Calculated properties

When ZnCd7Cu16Si8Te8S24 (Cm) (NSP calculation) is calculated with r2SCANh, the ρ is 4.81 g/cm³.
We ran DFT (r2SCAN) on CsTi4Ru10Al4As2 (I4/mmm) and found that its total magnetic moment per atom is 0.00 μB/atom.
When CsSnF3 (R3m) is calculated with DFT (r2SCAN), the ρ is 4.49 g/cm³, the decomposition energy (negative if stable) is 57 meV per atom and the cohesive energy is 3.97 eV/atom.
When Bi2Te3 (dibismuth tritelluride) (Pnma) is calculated with optB86b-vdW, the total magnetic moment per atom is 0.00 μB/atom.
When Ba3O7Te2 (C2/c) is calculated with DFT (r2SCAN), the volume per atom is 21.2 Å3/atom.
When Ag12Al5B (Amm2) is calculated with DFT (r2SCAN), the theoretical band-gap energy is 0.00 eV.
When TaHfGdO6 (P21/c) is calculated with DFT (r2SCAN), the rigidity modulus is 74 GPa and the elastic modulus is 192 GPa.
We ran DFT-PBEsol on Ga2Rh3Ca (P6/mmm) and found that its volume per atom is 16.8 Å3/atom.
We ran DFT (LDA) on Sn4PbBa3O12 (P4mm) and found that its enthalpy of formation is -2.33 eV/atom.
When Ta4SbSe (Pmma) is calculated with DFT (r2SCAN), the rigidity modulus is 35 GPa and the elastic modulus is 86 GPa.
When Ti7O13 (C2/m) is calculated with DFT (r2SCAN), the ρ is 4.04 g/cm³, the decomposition energy (negative if stable) is 13 meV per atom, the cohesive energy is 6.77 eV/atom and the density of states at the Fermi level is 0.14 per eV per atom. When Ti7O13 (triclinic, P-1) is measured, the cohesive energy is 6.5599 eV per atom (0 K).
When In2S3 (R-3c) is calculated with DFT-PBEsol, the ρ is 4.93 g/cm³. In experiments on In2S3 (β, I41/amd), the density is 4.61 g/cm³.
When an interstitial H atom in B3 magnesium telluride is calculated with r2SCAN, against HSE06's band edges, the donor depth below E_c is 1.79 eV, the E_A − E_V is 1.49 eV, the ionisation energy of the defect's deepest level with respect to the closer band edge is 1.49 eV and the formation energy of H_i⁺ at the VBM is 0.67 eV.
We ran DFT (r2SCAN) on beta-disilver telluride (P21/c) and found that its enthalpy of formation is -0.09 eV/atom. Experimentally, Ag2Te (P21/c) has a formation enthalpy of -37.2 kJ/mol (298 K).
We ran DFT-PBEsol on Zr7Pb3C4H4 (R-3m) and found that its total magnetic moment per atom is 0.00 μB/atom.
When Mo3CuCsO10 (P21/m) is calculated with r2SCAN+U, the bulk elastic modulus is 59 GPa.
When inverse perovskite Ba3PbO (Pm-3m) is calculated with r2SCAN+rVV10, the rigidity modulus is 29 GPa and the elastic modulus is 69 GPa.
We ran DFT (r2SCAN) on MoReB2 (I41md) and found that its rigidity modulus is 151 GPa and its elastic modulus is 396 GPa.
We ran DFT (r2SCAN) on ZnBa2N2 (I4/mmm) and found that its volume per atom is 22.5 Å3/atom. As measured, it has a volume of 22.51 Å³/atom (diffraction).
We ran r2SCAN+rVV10 on a Zr5Sc2CsN8(0001) slab (P-6m2) and found that its electron work function is 2.24 eV.
We ran r2SCAN+rVV10 on HfAg3LiTe4 (P-43m) and found that its total magnetic moment per atom is 0.00 μB/atom.
When Al3Ti7B20 (Pmmm) is calculated with DFT (r2SCAN), the volume per atom is 8.4 Å3/atom.
When Pd4Te (Fdd2) is calculated with DFT (r2SCAN), the ρ is 11.09 g/cm³, the decomposition energy (negative if stable) is 49 meV per atom, the cohesive energy is 3.92 eV/atom and the density of states at the Fermi level is 0.65 per eV per atom. In the lab, Pd4Te (primitive cubic) shows a density of 11.4 g/cm³ (pycnometry).
We ran r2SCAN+rVV10 on CuRbSiS3 (C2/m) and found that its rigidity modulus is 6 GPa and its elastic modulus is 16 GPa.
When Zr6SiSb2 (Immm) is calculated with DFT (r2SCAN), the rigidity modulus is 50 GPa and the elastic modulus is 131 GPa.
When the (10-11) surface of Cd4TaNb3O14 (R-3m) is calculated with DFT (r2SCAN) (remark: may be polar), the surface energy γ is 1.81 J/m2.
We ran DFT (r2SCAN) on Os3S8 (R-3) and found that its ρ is 7.47 g/cm³, its cohesive energy is 4.71 eV/atom and its density of states at the Fermi level is 0.473 per eV per atom.
We ran r2SCAN+rVV10 on a Ga3InSe5(010) slab (P1) and found that its surface energy γ is 0.47 J/m2.
When GaPt7O15F (R3) is calculated with B3LYP, the total magnetic moment per atom is 0.00 μB/atom.
When MgV2O6 (magnesium metavanadate) (C2/m) (ion: Ni2+, site: Mg) is calculated with NEVPT2, the d–d excitation energy to the ³T_2(F) state of nickel(II) is 0.87 eV, the Ni²⁺ ³T_1(F) absorption band energy is 1.53 eV and the Ni(II) ³T1(P) d–d band energy is 3.20 eV.
We ran hybrid DFT (HSE06) on RbNb3O7(O2) (C2/m) and found that its volume per atom is 15.0 Å3/atom.
We ran r2SCAN+rVV10 on Ti4Sb2S11 (P3) and found that its rigidity modulus is 15 GPa and its elastic modulus is 37 GPa.